Calculations on a random alloy of Zn0.5Mn0.5Se [F-43m] with r²SCAN yield a mean atomic volume of 23.9 Å³ per atom.
With r²SCAN, we obtain for a random alloy of Si0.969C0.031 [Fd-3m] a mean atomic volume of 19.4 Å³ per atom.
Calculations on a random alloy of RuSi0.233Zr0.767 [Pm-3m] with r²SCAN yield a mean atomic volume of 16.2 Å³ per atom.
With r²SCAN, we obtain for Ba2NiReO6 [Fm-3m, cubic] a mean atomic volume of 13.0 Å³ per atom.
With r²SCAN+rVV10, we obtain for Y(NO3)3 [P21/c, monoclinic] a mean atomic volume of 12.2 Å³ per atom.
With r²SCAN+U, we obtain for Y2Mn2O7 [Fd-3m] a mean atomic volume of 11.1 Å³ per atom. Measurements on Y2Mn2O7 (Fd-3m) find a volume of 11.03 Å³/atom (diffraction).
With r²SCAN, we obtain for a random alloy of La0.375Y0.625ScO3 [Pnma] a mean atomic volume of 12.7 Å³ per atom.
Calculations on CdSn2As2 [R-3m] with r²SCAN+rVV10 yield a mean atomic volume of 24.2 Å³ per atom.
Calculations on TaTeS [P21/m, monoclinic] with r²SCAN+rVV10 yield a mean atomic volume of 23.3 Å³ per atom.
Calculations on a random solid solution of HfSe2.25S0.75 [P21/m, monoclinic] with r²SCAN+rVV10 yield a mean atomic volume of 22.9 Å³ per atom.
With r²SCAN+rVV10, we obtain for Ba2AlS4 [P-1] a mean atomic volume of 26.9 Å³ per atom.
Calculations on a random solid solution of NixFe1−xTiO3 (x = 0.5) [R-3, rhombohedral] with r²SCAN+U yield a mean atomic volume of 10.4 Å³ per atom.
With r²SCAN, we obtain for a random alloy of Cu0.333Ag2.667PSe4 [Pmn21] a mean atomic volume of 24.0 Å³ per atom.
Calculations on a random alloy of Ba3Mn1.5V0.5O8 [R-3m] with r²SCAN+U yield a mean atomic volume of 15.7 Å³ per atom.
With r²SCAN, we obtain for a random solid solution of (TaxTi1−x)2AlC (x = 0.25) [P63/mmc, hexagonal] a mean atomic volume of 13.9 Å³ per atom.
With r²SCAN, we obtain for clinopyroxene ZnSiO3 [C2/c, monoclinic] a mean atomic volume of 11.1 Å³ per atom. As measured, it has a volume of 11.05 Å³/atom (diffraction).
Calculations on a random solid solution of Co1−xRhx (x = 0.254) [Fm-3m, cubic] with r²SCAN yield a mean atomic volume of 11.8 Å³ per atom.
With r²SCAN, we obtain for a random solid solution of TaxZr1−xIr3 (x = 0.25) [Pm-3m, cubic] a mean atomic volume of 15.3 Å³ per atom.
With r²SCAN, we obtain for a random solid solution of ScGe1−xGax (x = 0.767) [Cmcm, orthorhombic] a mean atomic volume of 19.7 Å³ per atom.
Calculations on a random alloy of HfSiSe0.5S0.5 [P4/nmm] with r²SCAN+rVV10 yield a mean atomic volume of 17.2 Å³ per atom.
With r²SCAN+U, we obtain for Sr4Cr3O10 [I4/mmm] a mean atomic volume of 11.9 Å³ per atom.
With r²SCAN+U, we obtain for a random solid solution of LuVxNi1−xO3 (x = 0.875) [Pnma, orthorhombic] a mean atomic volume of 10.9 Å³ per atom.
Calculations on Be2GeSiN4 [I-4, tetragonal] with r²SCAN yield a mean atomic volume of 8.8 Å³ per atom.
Calculations on BaCu2SnSe4 [Ama2, orthorhombic] with r²SCAN+rVV10 yield a mean atomic volume of 26.1 Å³ per atom. In experiments on it, the volume is 26.37 Å³/atom (298 K, diffraction).
With r²SCAN+rVV10, we obtain for Co2PdNb4Se12 [C2/m, monoclinic] a mean atomic volume of 21.3 Å³ per atom.
With r²SCAN, we obtain for Sc2SiSe [Cmcm] a mean atomic volume of 19.2 Å³ per atom.
With r²SCAN, we obtain for orthorhombic Al2Mo3O12 a mean atomic volume of 15.2 Å³ per atom.
Calculations on a random alloy of GdTi0.625Sc0.375O3 [Pnma] with r²SCAN+U yield a mean atomic volume of 12.1 Å³ per atom.
Calculations on Ta2NiS5 [Cmcm, orthorhombic] with r²SCAN+rVV10 yield a mean atomic volume of 19.7 Å³ per atom.
With r²SCAN, we obtain for a random solid solution of FexNi1−xB (x = 0.233) [Cmcm, orthorhombic] a mean atomic volume of 7.9 Å³ per atom.
Calculations on a random alloy of In0.375Ga0.625Se [R3m] with r²SCAN+rVV10 yield a mean atomic volume of 26.4 Å³ per atom.
Calculations on a random solid solution of VxTa1−xB2 (x = 0.75) [P6/mmm, hexagonal] with r²SCAN yield a mean atomic volume of 8.2 Å³ per atom.